{"compound": "rhombohedral PbCsCl3", "space_group": "R3m", "system": "+1% (0001) biaxial strain, out-of-plane dimension fixed", "method": "DFT-PBEsol", "remark": "without LO-TO splitting", "maximum zone-center phonon frequency (no LO-TO splitting) [cm⁻¹]": 125}
{"compound": "3R-CaSi2", "space_group": "R-3m", "system": "+2.4% biaxial strain in the (0001) plane", "method": "DFT-PBEsol", "remark": "without LO-TO splitting", "maximum zone-center phonon frequency (no LO-TO splitting) [cm⁻¹]": 391, "measured": "unstrained CaSi2 (layered Zintl phase, R-3m): highest zone-centre phonon = 415 cm⁻¹ (powder, Raman spectroscopy)"}
{"compound": "tetragonal TlS", "space_group": "I4/mcm", "method": "PET-OMat-S (machine-learned potential)", "remark": "without LO-TO splitting", "maximum zone-center phonon frequency (no LO-TO splitting) [cm⁻¹]": 282}
{"compound": "tetragonal ordered Cd0.5Hg0.5Te", "space_group": "P-4m2", "method": "MACE-MPA-0 (machine-learned potential)", "remark": "without LO-TO splitting", "maximum zone-center phonon frequency (no LO-TO splitting) [cm⁻¹]": 127}
{"compound": "cubic ordered InSb0.75P0.25", "space_group": "P-43m", "method": "DFT-r2SCAN", "remark": "without LO-TO splitting", "maximum zone-center phonon frequency (no LO-TO splitting) [cm⁻¹]": 274}
{"compound": "1T-HfS2", "system": "shear strain of +1.12% between the [1-100] and [0001] directions", "method": "PBE+D3(BJ)", "remark": "without LO-TO splitting", "maximum zone-center phonon frequency (no LO-TO splitting) [cm⁻¹]": 333, "measured": "unstrained HfS2 (P-3m1): highest zone-centre phonon = 336 cm⁻¹ (single crystal, Raman scattering)"}
{"compound": "hexagonal ordered Pd2Ge0.5Si0.5", "space_group": "P-6m2", "method": "MACE-MPA-0 (machine-learned potential)", "remark": "without LO-TO splitting", "maximum zone-center phonon frequency (no LO-TO splitting) [cm⁻¹]": 265}
{"compound": "hexagonal AlTa", "space_group": "P-6m2", "method": "DFT-PBEsol", "remark": "without LO-TO splitting", "maximum zone-center phonon frequency (no LO-TO splitting) [cm⁻¹]": 335}
{"compound": "trigonal ZrS2", "space_group": "P-3m1", "method": "DFT (LDA)", "remark": "without LO-TO splitting", "maximum zone-center phonon frequency (no LO-TO splitting) [cm⁻¹]": 334, "measured": "highest zone-centre phonon = 332.7 cm⁻¹ (1T trigonal (phase I), powder, Raman scattering)"}
{"compound": "CaGa2P2", "space_group": "P63/mmc", "system": "+2.4% biaxial strain in the (0001) plane", "method": "CHGNet 0.3.0 (machine-learned potential)", "remark": "without LO-TO splitting", "maximum zone-center phonon frequency (no LO-TO splitting) [cm⁻¹]": 186}
{"compound": "rhombohedral CoAgO2", "space_group": "R-3m", "system": "uniaxial strain ε = +0.75% along [0001]", "method": "DFT-r2SCAN", "remark": "without LO-TO splitting", "maximum zone-center phonon frequency (no LO-TO splitting) [cm⁻¹]": 656}
{"compound": "tetragonal ZrGeSi4N8", "space_group": "I-4", "method": "PET-OMat-S (machine-learned potential)", "remark": "without LO-TO splitting", "maximum zone-center phonon frequency (no LO-TO splitting) [cm⁻¹]": 911}
{"compound": "WC-type MoN", "space_group": "P-6m2", "method": "DFT-PBE", "remark": "without LO-TO splitting", "maximum zone-center phonon frequency (no LO-TO splitting) [cm⁻¹]": 480}
{"compound": "Si2GeSn", "space_group": "P-4m2", "system": "-1% uniaxial strain along [001]", "method": "DFT (LDA)", "remark": "without LO-TO splitting", "maximum zone-center phonon frequency (no LO-TO splitting) [cm⁻¹]": 378}
{"compound": "trigonal NaCs2F3", "space_group": "P-3m1", "method": "DFT-PBEsol", "remark": "without LO-TO splitting", "maximum zone-center phonon frequency (no LO-TO splitting) [cm⁻¹]": 283}
{"compound": "tetragonal CuMgAsBr", "space_group": "P4/mmm", "method": "PET-OMat-S (machine-learned potential)", "remark": "without LO-TO splitting", "maximum zone-center phonon frequency (no LO-TO splitting) [cm⁻¹]": 254}
{"compound": "tetragonal GaAl2As3", "space_group": "I-4m2", "method": "GFN1-xTB (tight binding)", "remark": "without LO-TO splitting", "maximum zone-center phonon frequency (no LO-TO splitting) [cm⁻¹]": 352}
{"compound": "tetragonal Lu2MgO4", "space_group": "I4/mmm", "method": "SevenNet-0 (machine-learned potential)", "remark": "without LO-TO splitting", "maximum zone-center phonon frequency (no LO-TO splitting) [cm⁻¹]": 870}
{"compound": "orthorhombic IrSbSe", "space_group": "Pca21", "method": "DFT-PBEsol", "remark": "without LO-TO splitting", "maximum zone-center phonon frequency (no LO-TO splitting) [cm⁻¹]": 238}
{"compound": "orthorhombic ordered CaZr0.5Ti0.5O3", "space_group": "Amm2", "method": "DFT-PBEsol", "remark": "without LO-TO splitting", "maximum zone-center phonon frequency (no LO-TO splitting) [cm⁻¹]": 819}
{"compound": "LiAuF6", "space_group": "R-3", "method": "DFT-r2SCAN", "remark": "without LO-TO splitting", "maximum zone-center phonon frequency (no LO-TO splitting) [cm⁻¹]": 627}
{"compound": "1T-HfSe2", "space_group": "P-3m1", "method": "rev-vdW-DF2", "remark": "without LO-TO splitting", "maximum zone-center phonon frequency (no LO-TO splitting) [cm⁻¹]": 212}
{"compound": "orthorhombic ordered TiNbSi1.5Ge0.5", "space_group": "Pmm2", "method": "PET-OMAD-S (machine-learned potential)", "remark": "without LO-TO splitting", "maximum zone-center phonon frequency (no LO-TO splitting) [cm⁻¹]": 429}
{"compound": "tetragonal Al2Mo", "space_group": "P4/mmm", "system": "(001) in-plane biaxial strain of -1.5%", "method": "DFT-r2SCAN", "remark": "without LO-TO splitting", "maximum zone-center phonon frequency (no LO-TO splitting) [cm⁻¹]": 400}